compound & symmetry & functional & remark & result & measured \\
\hline
hexagonal Ba1 Ga1 Zn1 & P$\bar{6}$m2 & r2SCAN & - & density 5.26 g/cm3; E$_{hull}$ (compound itself excluded from the hull) 46 meV atom⁻¹; energy of cohesion 2.49 eV atom⁻¹; Fermi-level density of states 0.71 per eV per atom & - \\
monoclinic Bi2 O5 & C2/c & r²SCAN+rVV10 & - & density 8.87 g/cm3; E$_{hull}$ (compound itself excluded from the hull) 209 meV atom⁻¹; energy of cohesion 3.53 eV atom⁻¹ & - \\
1T-platinum disulphide & P$\bar{3}$m1 & optB86b-vdW & - & magnetization M 0.0 μ_B/atom & - \\
monoclinic Dy4 S7 Sc1 & C2/m & r²SCAN+rVV10 & 4f moments left out & magnetization M 0.0 μ_B/atom & - \\
tetragonal ordered Mg$_{0.5}$Hg$_{0.5}$SiAs$_{2}$ & I$\bar{4}$ & strained cells' levels (r²SCAN, without spin-orbit coupling) & - & hole deformation potential Ξ$_{h}$ 1.3 eV & - \\
MoO3 & P212121 & HSE06 & without LO-TO splitting & highest phonon wavenumber at q = 0 (without LO–TO splitting) 1025 cm-1 & MoO3 (orthorhombic alpha, Pnma): highest zone-centre phonon = 996 cm⁻¹ (300 K, micro-Raman) \\
orthorhombic Ba1 Mg2 O7 Si2 & Pnma & r²SCAN, at 300 K with vibrations & - & r2SCAN volume at 300 K including vibrational effects 13.62 Å3/atom & Ba1 Mg2 O7 Si2 (C2/c): volume = 13.19 Å³/atom (diffraction) \\
orthorhombic F1 Si1 Y1 & Cmcm & vdW-DF-cx & - & magnetization M 0.0 μ_B/atom & - \\